DFT-r2SCAN gives K3Na2SiP3 (P21/c) a volume of 25.2 Å³ per atom. r2SCAN+U gives Fe2MoO6 (Pbcn) a volume of 12.4 Å³ per atom. r2SCAN+rVV10 predicts that Ru2O3(SO3) (P21) has a volume of 11.7 Å³ per atom. DFT-r2SCAN predicts that BaFeZnAs2 (P4/nmm) has a volume of 22.2 Å³ per atom. HSE06+D3 predicts that ScHfC2N5 (P-1) has a volume of 10.1 Å³ per atom. r2SCAN+rVV10 predicts that Mg4SnO5 (R-3m) has a volume of 10.8 Å³ per atom. r2SCAN+rVV10 predicts that BeAl2Ge2As4 (C2) has a volume of 21.4 Å³ per atom. r2SCAN+rVV10 predicts that CdTe (cadmium telluride) (R-3) has a volume of 39.3 Å³ per atom. Measurements on CdTe (F-43m) find a volume of 34.01 Å³/atom (diffraction). DFT-r2SCAN predicts that LiMnAs (P4/nmm) has a volume of 17.4 Å³ per atom. Experimentally, it has a volume of 18.72 Å³/atom (diffraction). DFT-r2SCAN gives TlPr2MnTe5 (C2/m) a volume of 36.7 Å³ per atom. r2SCAN+rVV10 gives CdZnSb4 (F222) (spin polarisation off) a volume of 29.2 Å³ per atom. r2SCAN+U gives ZnMnO2 (Pca21) a volume of 12.6 Å³ per atom. DFT-r2SCAN predicts that MgScN (R-3m) has a volume of 14.3 Å³ per atom. r2SCAN+rVV10 gives ScAg3Sb2 (P4mm) a volume of 21.7 Å³ per atom. r2SCAN+rVV10 predicts that GeTe (germanium telluride) (R-3m) has a volume of 28.5 Å³ per atom. When GeTe (Fm-3m) is measured, the volume is 26.81 Å³/atom (diffraction). r2SCAN+rVV10 gives FeSi2P4 (Cm) a volume of 15.2 Å³ per atom. DFT-r2SCAN predicts that WNiRu (P21/m) has a volume of 13.2 Å³ per atom. r2SCAN+rVV10 gives AlZr2Se6 (P-1) a volume of 25.2 Å³ per atom. r2SCAN+U predicts that SrCaFe(PO4)2 (P-1) has a volume of 12.7 Å³ per atom. DFT-r2SCAN predicts that NbMn3C (P4/nmm) has a volume of 13.1 Å³ per atom. DFT-r2SCAN gives BaZnSnSe4 (P4/nbm) a volume of 30.3 Å³ per atom. DFT-r2SCAN predicts that ScZn2Ge3 (R-3m) has a volume of 19.4 Å³ per atom. DFT-r2SCAN gives Ca2Au2O3 (Pmma) a volume of 15.7 Å³ per atom. r2SCAN+rVV10 gives HfRu2Te6 (Pmn21) a volume of 25.3 Å³ per atom. r2SCAN+rVV10 gives FeS (P42/mnm) a volume of 18.6 Å³ per atom. Measurements on FeS (P-62c) find a volume of 15.11 Å³/atom (diffraction). DFT-r2SCAN predicts that AlPO4 (Cc) has a volume of 15.7 Å³ per atom. When AlPO4 (P3121) is measured, the volume is 12.86 Å³/atom (diffraction). r2SCAN+rVV10 predicts that Cu2SnPS4F (P-1) has a volume of 19.7 Å³ per atom. DFT-HSE06 predicts that MgBe3O4 (Cmc21) has a volume of 7.6 Å³ per atom. DFT-r2SCAN gives Li2Nb3O3 (Cm) a volume of 11.1 Å³ per atom. r2SCAN+rVV10 predicts that AlTaWO7 (C2) (no spin) has a volume of 10.7 Å³ per atom. DFT-r2SCAN predicts that ZnTa2O5 (C2/c) has a volume of 11.6 Å³ per atom. r2SCAN+rVV10 predicts that CuMgMnPtSe4 (P3m1) has a volume of 19.1 Å³ per atom.